Simulation summary

* Ga₂GeS₇Sb₂ (P3m1, no. 156): rVV10 volume 22.1 Å³/atom
* CrNiBAs (Pm), at 6 GPa: GGA-PBEsol volume 10.9 Å³/atom
* Cr₃Sm₂Sn₄ (Cmce, no. 64): GGA-PBE volume 22.7 Å³/atom
* CsF₆KSi (F4̄3m, no. 216), uniaxial strain ε = +0.75% along [110]: PET-OMAD-S (machine-learned potential) volume 17.5 Å³/atom
* wurtzite CuCl (P63mc), +3% biaxial strain in the (0001) plane: GGA-PBEsol volume 19.1 Å³/atom; vs expt.: unstrained CuCl (P63mc): volume = 21.25 Å³/atom (diffraction)
* BST 50/50 (BaSrTi₂O₆) (Pmm2, no. 25): MACE-MPA-0 (machine-learned potential) volume 12.9 Å³/atom
* caesium hexafluorobromate (CsBrF₆) (R3̄, no. 148): vdW-DF-C09 volume 16.8 Å³/atom; vs expt.: volume = 17.48 Å³/atom (diffraction)
* matlockite-type BaClF: vdW-DF2 volume 25.0 Å³/atom; vs expt.: volume = 23.25 Å³/atom (diffraction)
* GeRu₄Si₃ (R3, no. 146), (0001) biaxial strain, ε = -3%: r²SCAN volume 12.8 Å³/atom
* AlGa₂InO₆ (R3, no. 146), uniaxial strain ε = -2% along [0001]: GGA-PBE volume 10.3 Å³/atom
* Li₂NbO₆Ta (R3, no. 146): GGA-PBEsol volume 10.5 Å³/atom
* Ba2HfZrO6 (P4/mmm): MACE-MPA-0 (machine-learned potential) volume 15.1 Å³/atom
* Al2TeO6 (P-421m): GGA-PBE volume 10.3 Å³/atom
* PdPt₃Zn₄ (Pmm2, no. 25), (001) biaxial strain, ε = +1.5%: SevenNet-l3i5 (machine-learned potential) volume 15.0 Å³/atom
* Al₂LaO₆Y (I4̄2m, no. 121), (001) biaxial strain, ε = -0.8%: GGA-PBEsol volume 10.3 Å³/atom
* AlB2-type Al₂Th, uniaxial strain ε = +1.2% along [0001]: r²SCAN+rVV10 volume 23.4 Å³/atom; vs expt.: unstrained Al2Th (P6/mmm): volume = 23.13 Å³/atom (diffraction)